We ran DFT (r2SCAN) on rubidium hafnium telluride (RbHf5Te8) (C2/m) and found that its magnetic moment per atom is 0.00 μB/atom.

We ran HSE06 (on a learned potential's structures, which DFT didn't relax again where its forces were small, with any size correction from that potential's own relaxations, and in HSEsol's lattice) on pyrochlore Lu2Sn2O7 (ion: Cu, by: interstitial, directions: 1) and found that its HSE06-calculated migration energy E_m of Cu_i along the easiest route is 1.77 eV.

We ran hybrid DFT (HSE06) on indium ruthenium vanadium oxide (In7RuV8O32) (C2/m) (remark: the magnetic order is undecided) and found that its maximum on-site magnetic moment is 0.64 μB and its μ_0M_s is 0.02 T.

We ran DFT (r2SCAN) on Nd2As4O9 (P-1) and found that its density ρ is 5.10 g/cm³ and its formation energy with respect to competing phases is -5 meV/atom.

We ran DFT (r2SCAN) on Sr4TiN4 (P-1) (anion: N) and found that its energy change on hydrolysis to give NH3 is -4.12 eV per H₂O.

When interstitial Al in calcium tin oxide (Ca6Sn2O) (Fm-3m) is calculated with the study of a defect (r2SCAN, against HSE06's band edges), the defect formation energy at mid-gap under the most favorable growth conditions is 3.34 eV and the interstitial formation energy at mid-gap (elemental reference) is 2.66 eV.

When the (111) surface of copper arsenide (Cu3As) (Pm-3m) is calculated with RPBE (remark: on (111), next to Cu), the E_a(CH4(g) dissociative adsorption, RPBE) is 1.85 eV, the transition-state energy E_TS for dissociative adsorption of CH4 with the RPBE functional is 1.85 eV and the RPBE dissociative adsorption energy of CH4 (adjacent fragments) is 1.20 eV.

When titanium niobium carbide (TiNb5C6) (C2/m) is calculated with DFT (LDA), the G is 223 GPa and the elastic modulus is 545 GPa.

When the (013) surface of Ca-Mn-Pt compound Ca2MnPt2 (Immm) is calculated with DFT (r2SCAN), the workfunction is 3.28 eV.

When Al2SnSe (I-42d) is calculated with hybrid DFT (HSE06), the calculated E_g^dir is 1.63 eV.

We ran hybrid DFT (HSE06) on Ca4Bi6O13 (Amm2) and found that its calculated E_g (with SOC) is 2.87 eV, its density ρ is 7.15 g/cm³ and its formation energy with respect to competing phases is 12 meV/atom. Measurements on it find a band gap of 2.82 eV (powder, diffuse reflectance).

When the (112) surface of Sr-Ag-In compound SrAgIn4 (Cmcm) is calculated with r2SCAN+rVV10, the workfunction is 3.89 eV.